Simulation summary

At the HISS level, WMoRh2 in Pmmm (remark: without LO-TO splitting) shows a highest Γ-point phonon frequency of 258 1/cm.
According to DFT-r2SCAN, CsBe4P3 in P4/mmm (+2% uniaxial strain along [100]) (remark: without LO-TO splitting) has a highest Γ-point phonon frequency of 608 1/cm.
According to PET-OMat-S (machine-learned potential), rock-salt zirconium monosulfide in Fm-3m, cubic (remark: without LO-TO splitting) has a highest Γ-point phonon frequency of 208 1/cm.
According to PET-OMat-S (machine-learned potential), CeNi2B2C in I4/mmm (remark: without LO-TO splitting) has a highest Γ-point phonon frequency of 1268 1/cm.
At the DFT-PBEsol level, titanium dioxide(B) (remark: without LO-TO splitting) shows a highest Γ-point phonon frequency of 837 1/cm. Experimentally, TiO2 (C2/m) has a highest zone-centre phonon of 857 cm⁻¹ (nanostructure, Raman spectroscopy).
At the MACE-MPA-0 (machine-learned potential) level, CaRuNiSi2 in I-4m2 (remark: without LO-TO splitting) shows a highest Γ-point phonon frequency of 326 1/cm.
At the SevenNet-0 (machine-learned potential) level, Cu2HgSnSe2Te2 in Fmm2 (-1% uniaxial strain along [010]) (remark: without LO-TO splitting) shows a highest Γ-point phonon frequency of 179 1/cm.
According to DFT-PBEsol, CO2 (carbon dioxide) in Pna21, orthorhombic (remark: without LO-TO splitting) has a highest Γ-point phonon frequency of 1236 1/cm. As measured, CO2 (alpha-CO2 (cubic), Pa-3) has a highest zone-centre phonon of 2344 cm⁻¹ (film, 65 K, infrared transmission spectroscopy).